Calculated properties

We ran r2SCANh on kieserite-type FeSO4·H2O and found that its elastic constant C33 is 69.1 GPa, its elastic constant C44 is 24.2 GPa and its elastic constant C66 is 30.4 GPa.

When alpha-SnS in Pnma is calculated with r2SCAN0, the calculated band gap is 2.17 eV. Measurements on SnS (Pnma) find a band gap of 1.08 eV (300 K, optical absorption).

We ran DD-RSH-CAM with spin-orbit coupling on NaSb in P2_1/c (based on the r²SCAN-rVV10 crystal structure) and found that its calculated band gap is 0.96 eV. Measurements on NaSb (P21/c) find a band gap of 0.82 eV.

When CsTmZnTe3 in Cmcm is calculated with r2SCAN meta-GGA, the lattice constant a is 4.379 Å, the lattice constant b is 17.099 Å and the lattice constant c is 11.601 Å. Experimentally, it has a = 4.347, b = 16.712, c = 11.516 Å (153 K, diffraction, on the paper's own axes).

We ran r2SCAN+D4 on calcite-type VBO3 and found that its formation energy is -2.68 eV/atom.

When antifluorite Be2C is calculated with GGA-PBEsol, the bulk modulus is 206 GPa.

When potassium blue bronze (K3Mo10O30) is calculated with B3LYP, the formation energy is -2.15 eV/atom.

We ran AM05 on RbSn2Br5 in I4/mcm and found that its calculated least direct gap is 2.57 eV. Experiment gives RbSn2Br5 (I4/mcm) an optical gap of 3.08 eV (powder, 295 K, diffuse reflectance).

We ran PBE0 on NH4Cl in P-43m and found that its volume is 9.6 Å³/atom.

When alpha-InCl in P2_13 is calculated with HSE06+D3, the formation energy is -0.90 eV/atom. Measurements on InCl (P213) find a formation enthalpy of -186 kJ/mol (cubic).

We ran AM05 on scheelite-type BaMoO4 in I4_1/a (remark: without LO-TO splitting) and found that its highest zone-center phonon frequency is 891 cm-1. In the lab, it shows a highest zone-centre phonon of 892 cm⁻¹ (spontaneous Raman).

We ran r2SCAN meta-GGA on lacunar spinel GaV4S8 in F-43m and found that its cohesive energy is 4.61 eV per atom.

When Ta4AlC3 in P6_3/mmc is calculated with rev-vdW-DF2, the lattice constant a is 3.126 Å and the lattice constant c is 24.170 Å. When it is measured, a = 3.11, c = 24.1 Å (α, 413 MAX phase).

When Ni3P in I-4 is calculated with AM05, the volume is 10.5 Å³/atom. When Ni3P (I-4) is measured, the volume is 10.98 Å³/atom (diffraction).

We ran r2SCAN+D4 on Mn15Si26 in I-42d and found that its net magnetic moment is 0.02 μB/atom.

We ran GGA-PBE on sulvanite Cu3VS4 in P-43m and found that its formation energy is -0.62 eV/atom.

When monoclinic CaSi2O5 is calculated with revPBE+D3, Reuss's bound, as under hydrostatic pressure, the bulk modulus is 162 GPa. Experiment gives it a bulk modulus of 178.2 GPa (titanite A2/a, isothermal, A2/a phase stable above about 0.2 GPa, K' fixed at 4, high-pressure X-ray diffraction).

When Pd in Fm-3m is calculated with revPBE+D3, the elastic constant C33 is 246 GPa, the elastic constant C44 is 81.9 GPa and the elastic constant C66 is 81.9 GPa. As measured, it has a C44 of 72 GPa (single crystal).

When chalcopyrite ZnSnAs2 in I-42d is calculated with B3LYP, the elastic constant C33 is 84.7 GPa, the elastic constant C44 is 43.5 GPa and the elastic constant C66 is 42.9 GPa.

We ran DFT-LDA on Al2Mo3O12 in P2_1/c and found that its electronic permittivity is 3.30.

When Tl2BiP2S7 in C2/c is calculated with vdW-DF3-opt2, the calculated least direct gap is 1.97 eV.

When nine-layer rhombohedral BaRuO3 is calculated with AM05, the volume is 13.5 Å³/atom. In the lab, it shows a volume of 13.78 Å³/atom (diffraction).

When rutile-type OsO2 is calculated with vdW-DF3-opt2, the calculated band gap is 0.00 eV.

We ran revPBE+D3 on euclase (BeAlSiO4(OH)) and found that its lattice constant a is 4.647 Å, its lattice constant b is 14.318 Å, its lattice constant c is 4.795 Å and its cell angle β is 100.21 degrees. As measured, BeAlSiO4(OH) (P21/c) has c = 4.633 Å (euclase, monoclinic, single crystal, 300 K, P21/a setting, single-crystal XRD, on the paper's own axes).

When 1:2 ordered perovskite Ba3MgTa2O9 is calculated with RPBE, the electronic permittivity is 4.50.

When K2EuSiSe5 in P2_1/c is calculated with LAK, the formation energy is -1.22 eV/atom.

We ran BLYP on tetragonal Nb5Ge3 and found that its volume is 17.6 Å³/atom.

We ran GGA-PBE on AlAs and found that its longitudinal speed of sound is 5.79 km/s, its transverse speed of sound is 3.33 km/s and its Debye temperature is 382 K. In the lab, AlAs (F-43m) shows a longitudinal speed of sound of 5.7 km/s (approximate, derived from GaAs/AlAs superlattice line frequencies with elastic model, along growth axis, Raman folded acoustic phonons) and a Debye temperature of 417 K (cubic, 300 K).

We ran SCAN on T′-Nd2CuO4 in I4/mmm and found that its lattice constant a is 3.936 Å and its lattice constant c is 12.234 Å. Experimentally, Nd2CuO4 (I4/mmm) has a = 3.943, c = 12.155 Å (X-ray powder diffraction).

When γ-CuBr in F-43m is calculated with r2SCAN meta-GGA, the isotropic shear modulus is 12.2 GPa, the isotropic Young's modulus is 33.7 GPa, the isotropic Poisson's ratio is 0.387, the elastic constant C11 is 58.3 GPa, the elastic constant C12 is 45.5 GPa and the elastic constant C13 is 45.5 GPa. Experiment gives it a C11 of 43.5 GPa and a C12 of 34.9 GPa.

When gupeiite (Fe3Si) is calculated with r2SCAN+D4, the lattice constant a is 5.604 Å. As measured, it has a = 5.64 Å.

We ran revPBE on ErPdSb in F-43m and found that its formation energy is -1.09 eV/atom.